DFT results

* Nb2Se [C2/m]: MS0 DOS within ~0.4 eV of E_F 0.575 states/eV per atom
* Mg2Y2Cu(010) surface [Ibam], 13.5 Å film: r²SCAN+D3(BJ)+SOC (remark: doubtful: it includes the strain energy of another functional's geometry) γ_surf 1.2 J m-2
* Ca2AgGa6Sn [C222]: DFT-PBEsol a 6.121 Å, b-axis lattice constant 6.126 Å, cell parameter along the c axis 10.93 Å
* Cr2FeAl [F-43m], (110) surface, 6.0 Å film: mBEEF (remark: doubtful) work function Φ 4.8 eV
* ZnSiSbAs [I212121]: PET-OMAD-S (machine-learned potential) bulk modulus K 61 GPa
* B20 nickel monosilicide, Bi-for-Si substitution, 1 in 16: DFT-HSE06 DOS within ~0.4 eV of E_F 0.228 states/eV per atom
* MgIn2SnAs4 [I-42m]: DFT-HSE06 calculated maximum bandgap in the neighbourhood of the Fermi energy 0.987 eV, calculated energy of the lowest unoccupied state relative to the highest occupied state 0.987 eV
* Sr2RhPtN [P4/mmm], C-for-N substitution, 1 in 6: DFT-PBEsol DOS within ~0.4 eV of E_F 0.442 states/eV per atom
* NiAu2Zn2(001) surface [C2/m], 15.9 Å film: DFT-r2SCAN ⟨d_NN⟩ 2.538 Å, distance between the top and bottom atomic planes of the slab 13.98 Å, shortest interatomic contact 2.457 Å
* Sc6PtSn2 [P31m], Sb-for-Sn substitution, 1 in 12: r²SCAN+SOC (remark: doubtful: it includes the strain energy of another functional's geometry) substitutional energy -0.6 eV
* Ba2BiNbO6 [C2/m], (010) surface, 12.0 Å film: HISS calculated energy gap 4.0 eV [experimental value: Ba2BiNbO6 (double perovskite, R-3): band gap 2.8 eV (film, 300 K, UV-vis-NIR absorption)]
* TiTaMoAl [P4mm], Hf-for-Ta substitution, 1 in 8: r²SCAN+SOC DOS within ~0.4 eV of E_F 0.535 states/eV per atom
* Zr2PdPtIn4 [P4/mmm]: DFT-r2SCAN DOS within ~0.4 eV of E_F 0.421 states/eV per atom, E_mix (ref. ZrPdIn2 and ZrPtIn2, both P4/mmm) -7.377 meV/atom
* LiScI4 [C2/m], two-dimensional (2D) nanosheet, 2 layers: MS2 ionization potential 6.4 eV
* CaMnF6(001) surface [Fm-3m], 12.1 Å film: PBEsol+U E_vac − E_CBM 5.9 eV
* Au3Ag2(110) surface [I4/mmm], 6.1 Å film: DFT-HSE06 calculated energy gap 0.0 eV
* Mo2Ir5Pt [Amm2]: MACE-MPA-0 (machine-learned potential) Voigt–Reuss–Hill shear modulus 190.2 GPa, isotropic Young's modulus in the Voigt–Reuss–Hill (VRH) scheme 487.0 GPa, highest Γ-point phonon frequency of the simulation cell 199.2 cm-1, E_mix (ref. MoIr3 and MoPt3, both P63/mmc) 26.90 meV/atom, Poisson's ratio from the Hill-averaged bulk and shear moduli 0.281, polycrystalline P-wave velocity 5.701 km/s
* Ca4InSb [P4/mmm], (101) surface, 12.9 Å film: DFT-r2SCAN ionization potential 2.4 eV
* PtAg [P-3m1]: EAM (force field) mean atomic volume 16 Å3/atom
* BaZn2AlSn [I4mm], (100) surface, 6.9 Å film: DFT-r2SCAN work function Φ 3.6 eV
* Li9Sb2As [Immm]: MACE-MPA-0 (machine-learned potential) isotropic aggregate V_S 2.978 km/s, elastic-constant Debye temperature T_D 383.0 K
* Cd5OS4(100) surface [I-4m2], 8.1 Å film: DFT-PBEsol (remark: doubtful: the cells may differ in a second way, such as a distortion that only some of them made, so their differences needn't come from the stated change) ionization potential 5.8 eV
* HfTiGaSi2 [Cm]: PET-MAD-S 1.6 (machine-learned potential) mean atomic volume 16 Å3/atom
* indium sulfide (In2S3) [Fddd], neutral vacancy on the In sublattice (site 1 of 2), 40-atom cell, S-rich: r²SCAN+D4 (remark: doubtful: it includes the strain energy of another functional's geometry) defect formation energy 3.6 eV